Q: What does r2SCAN meta-GGA give for rhombohedral BiScO3 [R-3]?
A: The magnetic moment is 0.00 μB per atom.

Task: estimate the r2SCAN+U result for FeAsO4 [P21/c].
Answer: density 5.52 g/cm³ and energy above competing phases 23 meV/atom
When FeAsO4 (monoclinic, P21/c) is measured, the density is 4.32 g/cm³ (single crystal, specific gravity).

Task: estimate the r2SCAN+rVV10 result for tetragonal Cu2ZnI4 [P-42m].
Answer: volume 30.2 Å³ per atom

Q: What does r2SCAN meta-GGA give for tetragonal LiAgO2 [I4_122]?
A: The volume is 11.6 Å³ per atom.

Task: estimate the r2SCAN meta-GGA result for monoclinic Rb5Co2S5 [P2_1/m].
Answer: largest atomic moment 2.42 μB, magnetisation 0.03 T and lead of parallel spins over the best other order -60 meV per magnetic atom

Q: What does r2SCAN meta-GGA give for CrSbO4 [I41md]?
A: The formation energy is -1.96 eV per atom.

Task: estimate the DFT (PBE) result for Cs2ZrTe2S [Cmcm].
Answer: volume 44.2 Å³ per atom

Task: estimate the DFT (PBE) result for monoclinic Pb3(PO4)2 [C2/m].
Answer: volume 15.3 Å³ per atom
Measurements on Pb3(PO4)2 (C2/c) find a volume of 13.93 Å³/atom (diffraction).

Q: What does r2SCAN+rVV10 give for rhombohedral KNa2TlBr4 [R-3m]?
A: The formation energy is -1.61 eV per atom.

Task: estimate the r2SCAN+U result for cubic Fe2Sc3B3O12 [Ia-3d].
Answer: magnetic moment 0.00 μB per atom

Task: estimate the DFT (PBE) result for orthorhombic BaYCuSe3 [Cmcm].
Answer: density 5.56 g/cm³, energy above competing phases -57 meV/atom and cohesive energy 4.52 eV/atom

Q: What does r2SCAN+rVV10 give for orthorhombic Cs2CoFeS4 [Imm2]?
A: The magnetic moment is 0.12 μB per atom.

Task: estimate the r2SCAN+U result for hexagonal KVF3 [P6_3/mmc].
Answer: magnetic moment 0.00 μB per atom

Q: What does HSEsol give for monoclinic K2CuAuCl6 [P2_1/c]?
A: The calculated least direct gap is 1.35 eV, the calculated band gap with spin-orbit coupling is 1.32 eV, the density is 3.49 g/cm³ and the energy above competing phases is 25 meV/atom.

Q: What does r2SCAN meta-GGA give for orthorhombic CsSH [Pnma]?
A: The formation energy is -0.94 eV per atom.
In the lab, CsSH (Pm-3m) shows a formation enthalpy of -263 kJ/mol (298 K).

Task: estimate the r2SCAN+rVV10 result for tetragonal K2OsI6 [P4/mnc].
Answer: magnetic moment 0.00 μB per atom

Task: estimate the G0W0@r2SCAN result for hexagonal CsTaS3 [P6_3mc] (start: r²SCAN).
Answer: least direct gap by G0W0 from r2SCAN 1.50 eV and excess of the least direct gap over the band gap by G0W0 from r2SCAN 0.00 eV

Task: estimate the r2SCAN+rVV10 result for orthorhombic FeOCl [Pmmn].
Answer: density 3.68 g/cm³, energy above competing phases 7 meV/atom and cohesive energy 4.50 eV/atom
Experiment gives it a density of 3.606 g/cm³ (single crystal, X-ray density).

Task: estimate the r2SCAN+U result for tetragonal VBrF [I4_1md].
Answer: calculated least direct gap 2.98 eV

Q: What does r2SCAN meta-GGA give for hexagonal Zr5Ir3 [P6_3/mcm]?
A: The formation energy is -0.82 eV per atom.

Q: What does r2SCAN+U give for La2Ga2VO7F [P4bm]?
A: The volume is 14.8 Å³ per atom.

Q: What does derived from a Pourbaix diagram (r2SCAN+U, with tabulated energies of ions and oxides) give for monoclinic Li2CuCo2O6 [C2/m]?
A: The largest driving force per Co atom to decompose in water at pH 0 from 1.23 to 1.8 V is 2.49 eV.

Task: estimate the r2SCAN meta-GGA result for LaIrSi2 [Cmcm].
Answer: shear modulus 55 GPa and Young's modulus 144 GPa

Q: What does r2SCAN meta-GGA give for cubic UCo3C [Pm-3m]?
A: The calculated band gap is 0.00 eV.

Task: estimate the G0W0 with the Bethe-Salpeter equation (from r2SCAN) result for tetragonal CsIO4 [I4_1/a].
Answer: calculated optical gap by G0W0 and the Bethe-Salpeter equation 3.67 eV, energy of the lowest direct exciton by G0W0 and the Bethe-Salpeter equation 3.68 eV and calculated binding energy of the exciton that the optical gap counts 2.60 eV

Task: estimate the r2SCAN+rVV10 result for trigonal Rb2PtAs2S6 [P-3].
Answer: magnetic moment 0.00 μB per atom

Q: What does r2SCAN+rVV10 give for tetragonal (CNCl)4(CCl4) [P-4]?
A: The volume is 22.0 Å³ per atom.

Q: What does DFT (PBEsol) give for tetragonal Mo2CrB2 [P4/mbm]?
A: The volume is 10.3 Å³ per atom.

Task: estimate the DFT (PBE) result for MgSnF4 [P63mc].
Answer: density 2.75 g/cm³ and cohesive energy 4.38 eV/atom

Task: estimate the r2SCAN+rVV10 result for monoclinic AgGaCl5 [C2/m].
Answer: density 3.18 g/cm³, energy above competing phases 27 meV/atom and cohesive energy 2.83 eV/atom

Q: What does r2SCAN+rVV10 give for trigonal MnZr2NS2 [P-3m1]?
A: The formation energy is -1.57 eV per atom.

Q: What does DFT (PBE) give for tetragonal Ca4Eu2Mg3 [I4/mcm]?
A: The formation energy is -0.03 eV per atom.